MS2 gives cubic V4GaSe8 a formation energy per atom of -0.83 eV atom⁻¹.
LAK predicts that A-lanthanum(III) oxide has a lattice parameter along the a axis of 3.959 Å and a unit-cell parameter c of 6.257 Å. In the lab, La2O3 (P-3m1) shows a = 3.94, c = 6.14 Å (D5_2 type).
DFT (PBE) gives Nb4Sr5O15 (P-3c1) (remark: of the electrons alone, at long wavelengths) an optical index n of 2.20 and a birefringence magnitude of 0.152.
rVV10 predicts that kagome Fe3Sn2 (R-3m) has a V/N of 16.5 Å^3/atom.
vdW-DF3-opt2 gives Cu2ZnGeSe4 (I-4) a lattice parameter along the a axis of 5.627 Å and a unit-cell parameter c of 11.158 Å. Experiment gives it a = 5.61 Å (X-ray diffraction).
B3LYP predicts that LiI (Fm-3m) has a G_iso of 9.49 GPa, a polycrystalline Young's modulus E of 24.2 GPa, an isotropic Poisson's ratio of 0.275, an elastic stiffness coefficient c11 of 24.7 GPa, an elastic stiffness coefficient c12 of 14.5 GPa and an elastic stiffness coefficient c13 of 14.5 GPa. In the lab, LiI (Fm-3m) shows a shear modulus of 10.89 GPa (NaCl structure, polycrystal, 298 K, Voigt-Reuss-Hill average of single-crystal constants, from single-crystal elastic constants), a Young's modulus of 27.45 GPa (NaCl structure, polycrystal, 298 K, Voigt-Reuss-Hill average of single-crystal constants, from single-crystal elastic constants), a Poisson's ratio of 0.262 (NaCl structure, polycrystal, 298 K, Voigt-Reuss-Hill average of single-crystal constants, from single-crystal elastic constants), a C11 of 28.5 GPa (rock salt, single crystal) and a C12 of 14 GPa (rock salt, single crystal).
HSE06, corrected for spin-orbit coupling predicts that β-UO3 (P21) has a computed lowest direct bandgap of 2.93 eV. When it is measured, the band gap is 2.17 eV (experimental value quoted from Idriss).
HSE06, corrected for spin-orbit coupling gives La2O2Te (I4/mmm) a formation energy per atom of -3.18 eV atom⁻¹.
RPBE gives nickel orthoborate (Pnnm) (remark: in its own antiferromagnetic order) a net spin moment of 0.00 μB per atom.
revPBE predicts that diamond cubic silicon has an ε(0) of 12.8. Experimentally, it has a static permittivity of 11.8 (pure).
r2SCAN+D3 predicts that cesium silver indium chloride double perovskite has a formation energy per atom of -1.74 eV atom⁻¹.
B3LYP predicts that ZnCs2Ge3Te8 (P212121) (after r2SCAN+rVV10 structural relaxation) (remark: it relaxed far from the starting structure) has a computed bandgap of 1.51 eV. Measurements on it find a band gap of 1.07 eV (orthorhombic).